Simulation summary

With r2SCAN, we obtain for zinc molybdate (ZnMoO<sub>4</sub>) (P2/c) a mean atomic volume of 11 Å^3/atom. Experimentally, ZnMoO4 (P-1) has a volume of 14.27 Å³/atom (diffraction). With r2SCAN, we obtain for Sc<sub>3</sub>CO<sub>2</sub> (I4/mmm) a mean atomic volume of 12 Å^3/atom.